First-principles data

| crystal | space group | theory | result | experiment |
|---|---|---|---|---|
| ScAlNb2N4 | P-3m1 | HSE06 | calculated Eg^dir 1.01 eV | - |
| MoO3·H2O | P-1 | HSE06 | calculated Eg^dir 4.74 eV | - |
| NaBa3SnSb | Pmn21 | HSE06 | calculated Eg^dir 0.52 eV | - |
| CuLiS | #129 | HSE06 | calculated Eg^dir 2.33 eV | - |
| CaCl₄Rb₂ | #139 | HSE06 | calculated Eg^dir 6.39 eV | - |
| ClGeN | #59 | HSE06 | calculated Eg^dir 3.12 eV | - |
| AgCl₆CsPd | #216 | HSE06 | calculated Eg^dir 1.15 eV | - |
| hexagonal LiBH4 | P63mc | HSE06 | calculated Eg^dir 8.50 eV | - |
| F₆HfTl₂ | #160 | r2SCAN | calculated Eg^dir 5.02 eV | - |
| Li8N2Te | I41md | HSE06 | calculated Eg^dir 3.57 eV; calculated density 2.72 g cm⁻³; E_compound − E_competing phases -31 meV atom⁻¹ | - |
| NaTe | Cmcm | HSE06 | calculated Eg^dir 2.13 eV | - |
| SbOBr | Pmn21 | r²SCAN+rVV10 | calculated Eg^dir 2.60 eV | - |
| stibiocolumbite (NbO₄Sb) | - | HSE06 | calculated Eg^dir 3.81 eV | band gap 3.1 eV (powder, diffuse reflectance) |
| PbGeO3 | R-3 | HSE06 | calculated Eg^dir 4.57 eV; calculated density 6.20 g cm⁻³; E_compound − E_competing phases 5 meV atom⁻¹ | PbGeO3 (phase not stated): density 6.54 g/cm³ (single crystal) |
| AgLuS2 | P3m1 | HSE06 | calculated Eg^dir 3.20 eV | - |
| PbTeO3 | P41 | HSE06 | calculated Eg^dir 4.13 eV | - |